Simulation summary

When UN [Fm-3m] is calculated with HSEsol, the spin magnetic moment of U is 1.72 μ_B. In the lab, UN (Fm-3m) shows an ordered moment of 0.75 μB (rocksalt, for U, neutron diffraction).

We ran rVV10 on CsBa2SnS4Cl [No. 14] and found that its atomic volume is 31.3 Å^3/atom. When it is measured, the volume is 30.44 Å³/atom (153 K, diffraction).

When zincblende silver(I) iodide is calculated with r2SCAN+D3, the calculated smallest direct gap is 1.82 eV. Measurements on it find a band gap of 2.82 eV (sphalerite, 300 K, direct).

When WB4 (tungsten tetraboride) [No. 194] is calculated with BEEF-vdW, the lattice parameter a is 2.956 Å and the unit cell dimension c is 11.010 Å.